formula  symmetry  system  method  remark  result  experimental value
Ni3Cu5  Cmmm  -  HSEsol  -  electronic DOS in a window of about ±0.4 eV centered on the Fermi energy 0.415 states/eV per atom  -
ordered Ba0.5Ca0.5SrZnBi2  Cm  -  AK13  -  hole conductivity effective mass (directional harmonic mean) 0.252 m_0  -
CdI2-type hafnium(IV) sulfide  -  Ba-for-Hf substitution, site fraction 1/9  LDA  -  cell spin magnetic moment 0.081 μB; largest on-site spin moment 0.011 μB  -
YGaF6  Fm-3m  neutral Ga vacancy, 32-atom cell  PBEsol+SOC  -  cell spin magnetic moment 2.998 μB; largest on-site spin moment 0.430 μB; largest magnitude of the atomic orbital moment μL 0.012 μB  -
TiS3 (titanium trisulphide)  Cmcm  atomically thin sheet, layer count 2  r2SCAN+D3(BJ)  -  electron affinity 5.07 eV  -
CaTi2Ir3  P4/mmm  neutral Ir interstitial, 54-atom simulation cell, with respect to the elemental phases  r2SCAN+SOC  doubtful: it includes the strain energy of another functional's geometry  E_f 3.33 eV  -
La2PtN2  I4/mmm  (001) slab, film 12.6 angstroms in thickness  r2SCAN  -  calculated electronic band gap 0.00 eV  -
Ca2Zn3GaGe4  C222  Hg-for-Zn substitution (4-fold site), site fraction 1/9  r2SCAN  -  substitution energy E_sub 0.54 eV  -
CsPdF6  R-3m  Ir-for-Pd substitution, site fraction 1/8  r2SCAN  -  substitution energy E_sub -4.39 eV  -
W4MoS7Se3  Cm  neutral Mo-on-W antisite (site 2 of 4), 30-atom cell, from the pure elements  HSE06  doubtful: it includes the strain energy of another functional's geometry  E_f -0.32 eV  -
LaAg5Zn7  C2  (100) slab, film 9.1 angstroms in thickness  r2SCAN  -  WF 4.11 eV  -
Y2RhNiAl  -  (100)-oriented slab, thickness ≈ 8 Å, indices referred to the ordered cell, Ga substituted for the outermost Al  HSE06  -  calculated electronic band gap 0.00 eV  -
TeO3 (tellurium(VI) oxide)  P6322  vanadium-for-Te substitution, site fraction 1/12  HSE06  -  calculated maximum gap around the Fermi energy 1.135 eV; calculated energy gap between occupied and unoccupied states 0.478 eV; cell spin magnetic moment 1 μB; largest on-site spin moment 0.214 μB  undoped TeO3 (R-3c): band gap = 3.1 eV (reanalysis of a published diffuse reflectance spectrum)
Cs2MoF6  P-3m1  -  revPBE0  -  largest on-site spin moment 1.294 μB  -
CaVCrB6  Imm2  -  PBEsol  -  isotropic aggregate VP 10.32 km s⁻¹; S-wave velocity of the polycrystalline material 6.403 km s⁻¹; Debye temperature derived from elastic moduli 1001 K  -
CoGa5  I4/mcm  neutral Ga monovacancy (9-fold site), cobalt-rich, 24 atoms/cell  PBEsol  -  E_f 0.41 eV  -
Nb4AlC2As  P-6m2  (11-20) slab, film 6.4 angstroms in thickness  PBEsol  -  surface energy γ 2.64 J m⁻²  -
ordered Cd0.875Zn0.125Se0.625Te0.375  P3m1  P-for-Se substitution (site 3 of 5), site fraction 1/15  PET-OMat-S (machine-learned potential)  -  substitution energy E_sub 1.55 eV  -
MoCr4  I4/m  (100) slab, film 12.9 angstroms in thickness  HSE06  -  electronic DOS in a window of about ±0.2 eV centered on the Fermi energy 0.508 states/eV per atom  -
LiLuC2O6  R-3  Y-for-Lu substitution, site fraction 1/4  r2SCAN  -  lattice parameter along the a axis 4.804 Å; unit-cell edge length c 15.67 Å; average distance from the dopant site to its 6 nearest neighbors 2.281 Å; relative change in volume per atom 0.584 %  -
ZrNbNiP  P21/m  (010) surface, 7.1 Å film  HISS  -  calculated electronic band gap 0.00 eV  -
Mg2Pd4AuBi  R-3m  (11-20) surface, 4.5 Å film  HSE06  doubtful: it includes the strain energy of another functional's geometry  surface energy γ 0.93 J m⁻²  -
Zr4InGeN2  P-6m2  neutral In monovacancy, cell size N_atoms = 32  HSE06  -  electronic DOS in a window of about ±0.4 eV centered on the Fermi energy 0.398 states/eV per atom  -
Ti4RuAg  P4/mmm  (110) slab, film 4.2 angstroms in thickness  r2SCAN+D3(BJ)-ATM  -  electronic DOS in a window of about ±0.2 eV centered on the Fermi energy 1.342 states/eV per atom  -
InGa2N2As  Imm2  (010) slab, film 7.3 angstroms in thickness  HSE06  -  electronic DOS in a window of about ±0.2 eV centered on the Fermi energy 0.095 states/eV per atom  -
ordered Cd0.5Zn0.5O  Pna21  (010) slab, film 6.9 angstroms in thickness  PBEsol  -  surface energy γ 0.92 J m⁻²  -
HfVGa  P4/nmm  (100) surface, 5.5 Å film  PBEsol  -  WF 3.98 eV  -
ordered Ge0.125Si0.875  C2/m  P-for-Ge substitution, site fraction 1/6  GFN1-xTB (tight binding)  doubtful: the cells may differ in a second way, such as a distortion that only some of them made, so their differences needn't come from the stated change  calculated maximum gap around the Fermi energy 0.431 eV  -
Hf2TiTaN  P4/mmm  Zr-for-Hf substitution, site fraction 1/12  SevenNet-0 (machine-learned potential)  -  substitution energy E_sub 0.11 eV  -
brownmillerite C2A  -  -  r2SCAN+D3(BJ)  -  calculated maximum gap around the Fermi energy 4.327 eV; calculated energy gap between occupied and unoccupied states 4.327 eV  -
B19 MoRh  -  (001) slab, film 19.1 angstroms in thickness  optB88-vdW  -  WF 5.20 eV  -
Mg3IrZn8  Cm  neutral Mg vacancy (next to 1 Ir, 3 Mg and 12 Zn), 36-atom cell  r2SCAN+SOC  -  electronic DOS in a window of about ±0.4 eV centered on the Fermi energy 0.203 states/eV per atom  -